vdW-DF-cx gives Au4AgSr2Sb3 (P-4m2) a cell volume per atom of 24.3 Å³/atom.
HSE06 hybrid DFT gives Ni2C (Pnnm) a computed band gap Eg of 0.00 eV.
PET-MAD-S 1.6 (machine-learned potential) gives Cu2ZnTiS4 (I-42m) a cell volume per atom of 18.8 Å³/atom.
DFT (PBEsol) predicts that Al2InSc2N5 (R-3m) has a static εr of 33.0.
DFT-LDA gives InAsO4 (I4_1/amd) (remark: doubtful: it includes the strain energy of another functional's geometry) an E_f of -1.68 eV per atom. Measurements on InAsO4 (phase not stated) find a formation enthalpy of -233.8 kcal/mol (298 K).
DFT (PBEsol) gives RuMoTi2 (Fm-3m) a minimum optical phonon frequency ω_min at the Γ point (imaginary modes negative) of 183.3 cm⁻¹, a λep of 0.455 and a conduction-electron mean free path at 300 K of 6.892 nm.
r2SCAN meta-GGA gives Co2NiCdN (P4/mmm) (on the lattice of Co2NiZnN) an average nearest-neighbor distance ⟨dNN⟩ of 2.020 Å and an average distance from the Cd site to its 12 nearest neighbors of 2.640 Å.
r2SCAN meta-GGA gives TaP (I4_1md) (under uniaxial strain of -2.4% in the [110] direction, other dimensions fixed) a computed band gap Eg of 0.00 eV. In experiments on unstrained TaP (I41md), the band gap is 0 eV (metallic, no gap).
r2SCAN meta-GGA gives Ni4Mn (Immm) an average DOS within approximately ±0.2 eV of the Fermi level of 0.731 states/eV per atom, an electron spin polarization in an energy window around EF of -57.34 % and a maximum local spin moment of 3.686 μ_B. When Ni0.8Mn0.2 (alloy) is measured, the ordered moment is 0.98 μB (for Mn, 96 K, in 20 kOe field, neutron diffuse scattering).
DFT-LDA gives Be2C3 (Pnnm) a static εr of 12.7.
HSE06 hybrid DFT gives YCaAgF6 (P3) (remark: doubtful) a directionally averaged hole effective mass (harmonic mean) of 6.282 m₀.
HSE06+D3(BJ) predicts that 1T-TaSe2 (-2% uniaxial strain parallel to [1-100]) has an average DOS within approximately ±0.2 eV of the Fermi level of 0.365 states/eV per atom, a mean Fermi speed of 7.308 10⁵ m/s, an energy relative to the unstrained structure of 4.295 meV/atom and a σ (uniaxial, tension positive) of -3.334 GPa.
HSE06+BSE gives KRbO2 (Imm2) a binding energy of the lowest zero-momentum exciton of 2.066 eV.
DFT (PBEsol) predicts that Ag4AuSn (C2) has an E_f of -0.06 eV per atom.
HSE03+SOC gives CuW2Ta2 (C2/m) (in the unit cell of Ta2W2Mo) an average DOS within approximately ±0.2 eV of the Fermi level of 0.740 states/eV per atom.
DFT (PBEsol) gives Ag3CrS4 (P-43m) an E_f of -0.20 eV per atom.